compound  symmetry  case  theory  remark  result  experimental value
Ni₆Au₂SnPb₁₁  #6  -  MACE-MPA-0 (machine-learned potential)  -  V/N 23.2 A^3/atom  -
Ni₃Sb  #194  -  hybrid DFT (HSE06)  -  V/N 12.5 A^3/atom  Ni3Sb (Pmmn): volume 13.02 Å³/atom (diffraction)
Ti₅Sb  #65  -  hybrid DFT (HSE06)  -  density of states within about 0.2 eV of the Fermi energy 0.712 states/eV per atom  -
TaRh  P4/mmm  -  LDA (VWN)  -  density of states within about 0.2 eV of the Fermi energy 0.731 states/eV per atom; Fermi velocity averaged over the Fermi surface 6.436 10⁵ m/s  -
C₁₀H₁₈Br₂N₄S₂Sn  #2  at 1.5 GPa  SCAN0  -  calculated smallest direct gap 5.484 eV  -
Zr₄TaN₄  #87  -  SOGGA  -  E_f -1.71 eV/atom  -
PbH₃BrClF  #62  -  HSE06+D3(BJ)  -  calculated bandgap 4.09 eV  -
MgCdY₆In₄  #123  -  hybrid DFT (HSE06)  -  calculated bandgap 0.00 eV  -
tetragonal InTe  #140  uniaxially strained by +2.4% along [001]  BEEF-vdW  -  median of the optical transition energies 2.752 eV; strain energy per atom 2.602 meV atom⁻¹; σ (uniaxial, tension positive) 0.991 GPa  -
In₂GaP₂As  #71  at 10 GPa  DFT (r2SCAN)  -  maximum distance from In to its first-shell neighbors 2.728 Å; volumetric change -9.176 %  -
C₂H₁₀N₂OS₃W  #14  -  HSE06+D3  -  calculated bandgap 3.54 eV  -
ZnIn2GeO6  P-6m2  -  AM05  doubtful: it includes the strain energy of another functional's geometry  E_f -1.40 eV/atom  -
NaPrRuH₆  #216  -  DFT (r2SCAN)  -  E_f -0.57 eV/atom  -
TaNb₂Mo₃  #10  -  DFT (r2SCAN)  -  lattice parameter a 2.822 Å; length of lattice vector b 4.487 Å; c lattice constant 7.910 Å; volumetric mass density 10.86 g/cm³; average nearest-neighbour interatomic distance 2.760 Å; β (conventional cell) 90.64 deg  -
Mg₅SeTe₄  #82  -  DFT-PBEsol  -  electron effective mass m* 0.17 mₑ  -
Pd₇Al  #139  ε_biax = -0.8% in the (001) plane  SCAN+rVV10  -  density of states within about 0.2 eV of the Fermi energy 1.036 states/eV per atom  -